First-principles data

Q: What does r2SCAN+rVV10 give for CaHg2Se3 in Imm2?
A: The volume is 30.9 Å³/atom.

Q: What does DFT (r2SCAN) give for W4Mo5 in I4/mmm?
A: The volume is 15.8 Å³/atom.

Task: estimate the DFT (r2SCAN) result for CuMgGaSe3 in Cm.
Answer: optical dielectric constant calculated with r2SCAN 7.22

Q: What does r2SCAN+U+rVV10 give for K3NaFe2O8 in P-3m1?
A: The G is 22 GPa and the elastic modulus is 56 GPa.

Q: What does r2SCAN+U give for MgNi4O8 in R-3m?
A: The stabilisation energy of spiral magnetic order with respect to the lowest-energy collinear order is 0.4 meV per magnetic atom.

Q: What does DFT (r2SCAN) give for NdZnIn in P63/mmc?
A: The D_calc is 7.34 g/cm3, the decomposition energy ΔEd (compound minus competing phases) is -18 meV atom⁻¹ and the Fermi-level density of states is 0.47 per eV per atom.

Task: estimate the DFT (r2SCAN) result for barium metasilicate (BaSiO3) in C2/c.
Answer: bulk modulus 69 GPa

Task: estimate the r2SCAN+rVV10 result for Cd4ZnSe5 in R3m.
Answer: calculated electronic band gap 1.05 eV

Q: What does DFT (r2SCAN) give for zinc aluminate spinel in Fd-3m?
A: The largest eigenvalue of κ_lat (r2SCAN, phonon BTE, T = 300 K) is 29.18 W/m-K.

Task: estimate the DFT (r2SCAN) result for BeZnGe2As4 in I-4.
Answer: E_form -0.23 eV per atom

Q: What does DFT (r2SCAN) give for LiSmS2 in R-3m (remark: 4f moments left out)?
A: The net magnetization is 0.00 μ_B/atom.

Task: estimate the a fit to the RPA's screening (on r2SCAN's bands) result for gallium tantalate (GaTaO4) in C2/m.
Answer: range-separation parameter μ 1.39 Å⁻¹

Q: What does DFT (r2SCAN) give for dolomite-type SrSn(BO3)2?
A: The volume is 11.9 Å³/atom.
Measurements on SrSn(BO3)2 (R-3) find a volume of 11.82 Å³/atom (diffraction).

Task: estimate the DFT (r2SCAN) result for Ca2ZnN2 in I4/mmm.
Answer: largest eigenvalue of κ_lat (r2SCAN, phonon BTE, T = 300 K) 14.93 W/m-K and lattice thermal conductivity enhancement on isotopic purification at room temperature (r2SCAN) 7.1 %

Q: What does DFT (r2SCAN) give for calcium pyroniobate (Ca2Nb2O7) in P-31m?
A: The D_calc is 2.95 g/cm3, the decomposition energy ΔEd (compound minus competing phases) is 124 meV atom⁻¹ and the cohesive energy of the solid is 6.43 eV per atom.
Measurements on Ca2Nb2O7 (P21) find a density of 4.39 g/cm³.

Q: What does r2SCAN+DMFT at 600 K with a fixed double counting, paramagnetic, with an assumed rate for phonons give for TiNiSi-type MnNiSi?
A: The DMFT resistivity at 600 K is 200 μΩ·cm and the Seebeck coefficient S of the paramagnetic phase at T = 600 K from DMFT is 2 uV/K.

Q: What does PBEsol, for the best-conducting or the mean polarisation give for hexagonal magnesium diboride (wavelength: 633, thickness: 10) (remark: above a zero of ε1 at 3.24 eV that is too damped to count)?
A: The ħω_p of the lowest plasmon (most conductive polarisation or polarisation average) is 19.31 eV.

Q: What does DFT (r2SCAN) give for HfZr5N6 in C2/m?
A: The G is 160 GPa and the elastic modulus is 400 GPa.

Q: What does DFT (r2SCAN) give for YPd5As in P4/mmm?
A: The volume is 17.0 Å³/atom.

Q: What does r2SCAN+rVV10 give for LaAgZnAs2 in P2/m?
A: The D_calc is 6.85 g/cm3, the decomposition energy ΔEd (compound minus competing phases) is 8 meV atom⁻¹ and the cohesive energy of the solid is 3.87 eV per atom.

Q: What does DFT (r2SCAN) give for LaAgOSe in P4/nmm?
A: The D_calc is 7.07 g/cm3, the decomposition energy ΔEd (compound minus competing phases) is -46 meV atom⁻¹ and the cohesive energy of the solid is 5.26 eV per atom.

Q: What does DFT (r2SCAN) give for Sr3IrN3 in P63/m?
A: The volume is 19.4 Å³/atom.

Q: What does DFT (r2SCAN) give for a (010)-oriented LiNbN2 surface in Pnma?
A: The ionization potential (IP) is 5.38 eV.

Task: estimate the r2SCAN+rVV10 result for a (11-23)-oriented Nb6MoRu surface in R-3m.
Answer: surface energy per unit area 3.08 J/m2